Formula & Symmetry & System & lab value & Method & Remark & Result \\
\hline
Ca3Ag2Ga & P4/mmm & -2% biaxial strain in the (100) plane & - & HISS & - & density of states N(E) averaged over approximately EF ± 0.2 eV 0.546 states/eV per atom; ⟨σ∥⟩ (tension positive) -1.337 GPa \\
Cu7Ni2 & P-31m & - & - & EAM (force field) & - & lowest optical-branch frequency at the BZ center (negative for an imaginary mode) 96.15 cm⁻¹ \\
MoTi2Ge6 & C222 & - & - & GGA-PBEsol & - & density of states N(E) averaged over approximately EF ± 0.2 eV 0.333 states/eV per atom; Voigt–Reuss–Hill shear modulus 111.8 GPa; E_Hill 266.7 GPa; ν_VRH 0.193; polycrystalline longitudinal elastic wave velocity vl 6.211 km s⁻¹; vt (polycrystal) 3.831 km s⁻¹ \\
PbCu7 & Fm-3m & - & - & r²SCAN & - & formation enthalpy 0.20 eV per atom \\
Cd2CoMn & P4/mmm & - & - & r²SCAN & - & mean atomic volume 16.5 Å^3/atom \\
SrZn6 & P4/mmm & - & - & LDA & - & density of states N(E) averaged over approximately EF ± 0.2 eV 0.506 states/eV per atom \\
Pd2TiZrSi2 & R3m & (11-20)-plane biaxial strain: +2.4% & - & HSE & - & calculated electronic band gap 0.82 eV \\
Co5W & Cmmm & (001)-plane biaxial strain: +2.4%, cell clamped out of plane & - & r²SCAN & - & density of states N(E) averaged over approximately EF ± 0.2 eV 0.900 states/eV per atom; spin polarisation near the Fermi level -44.53 %; largest atomic spin magnetic moment 1.675 μ_B \\
Cu2ZnSnS4 & I-42m & +1.5% uniaxial strain along [110] & unstrained Cu2ZnSnS4 (I-4): volume 20.02 Å³/atom (293 K, diffraction) & MACE-MPA-0+D3(BJ) (machine-learned potential) & - & mean atomic volume 19.7 Å^3/atom \\
LaHfNO2 & I212121 & at 2.5 GPa & - & PET-OMat-S+D3(BJ) (machine-learned potential) & - & enthalpy with the Pmma phase taken as zero -128.0 meV atom⁻¹ \\
In8Al2As8BiSb & Pm & - & - & N12 & doubtful: it includes the strain energy of another functional's geometry & formation enthalpy -0.11 eV per atom \\
SrV2MoO8 & C2/m & -1.5% biaxial strain in the (010) plane & - & MACE-MPA-0 (machine-learned potential) & - & energy relative to the unstrained structure 2.310 meV atom⁻¹; ⟨σ∥⟩ (tension positive) -1.585 GPa \\
ZrPtS3Se & Cm & - & - & r²SCAN+D3(BJ) & - & calculated direct gap Eg,dir 0.935 eV \\
Pd2BaTe4 & P2_1/m & - & - & r²SCAN & - & mean atomic volume 31.8 Å^3/atom \\
Hg2Sn4S3Te3 & Pm & pressurized to 1 GPa & - & r²SCAN & - & reciprocal of the direction-averaged inverse hole effective mass 0.389 m₀ \\
Al3CoPt2 & P4/mmm & - & - & MACE-MPA-0 (machine-learned potential) & - & formation enthalpy -0.83 eV per atom \\
MnFeHfGa2 & I-4m2 & - & - & GGA-PBEsol & without LO-TO splitting & highest-frequency Γ mode without LO–TO splitting 296 cm⁻¹ \\
HfW2S5Te & P3m1 & - & - & rVV10 & - & mean atomic volume 21.0 Å^3/atom \\
Li3Pd7 & C2/m & - & - & GGA-PBEsol & - & avg. NN distance at the Pd site (12 neighbors) 2.695 Å \\
delafossite CoPdO2 & - & +2.4% [1-100]/[0001] shear strain & - & vdW-DF-cx & - & density of states N(E) averaged over approximately EF ± 0.2 eV 0.214 states/eV per atom; mean carrier speed at the Fermi energy 4.094 10⁵ m/s \\
MoSiC2 & P-4m2 & at 2.5 GPa & - & r²SCAN & - & lowest optical-branch frequency at the BZ center (negative for an imaginary mode) 211.1 cm⁻¹ \\
ZrNa2F6 & P-31m & - & ZrNa2F6 (P21/c): volume 13.34 Å³/atom (diffraction) & MS-B86bl & - & mean atomic volume 15.0 Å^3/atom \\
Bi2LaO4Cl & P4/mmm & - & - & r²SCAN & - & reciprocal of the direction-averaged inverse hole effective mass 1.042 m₀; median optical transition energy 6.697 eV \\
C22H12N2O2S & P-1 & pressurized to 4 GPa & - & DSH & - & calculated electronic band gap 1.82 eV \\
CrTi3HfC5 & R3m & (0001)-plane biaxial strain: -0.75% & - & r²SCAN & - & lattice constant a 3.056 Å; lattice parameter c 37.56 Å; calculated density 7.121 g/cm³; mean distance to the closest neighbouring atom 2.148 Å; minimum first-shell coordination distance d_min of Ti 2.161 Å; distance from Ti to its farthest first-shell neighbor 2.167 Å \\
ZnBeCdMgS4 & I-4 & - & - & PET-OMAD-S (machine-learned potential) & - & lowest optical-branch frequency at the BZ center (negative for an imaginary mode) 83.14 cm⁻¹ \\
In4C3 & R-3m & - & - & vdW-DF-C09 & doubtful: it includes the strain energy of another functional's geometry & formation enthalpy 1.00 eV per atom \\
NbLu2LiO6 & P2_1/c & - & - & HSE & doubtful & reciprocal of the direction-averaged inverse hole effective mass 3.130 m₀ \\
Nb2CS2 & R-3m & - & volume 15.76 Å³/atom (diffraction) & r²SCAN+D3(BJ) & - & mean atomic volume 15.8 Å^3/atom \\
CoPt3V4 & P4/mmm & in the unit cell of V4Ru3Co & - & r²SCAN & - & calculated electronic band gap 0.00 eV \\
RhAgRb2F6 & Fm-3m & - & - & HSE & - & formation enthalpy -2.21 eV per atom \\
Ge3Se4 & C2/m & +0.8% biaxial strain in the (010) plane & - & r²SCAN & - & mean atomic volume 23.2 Å^3/atom \\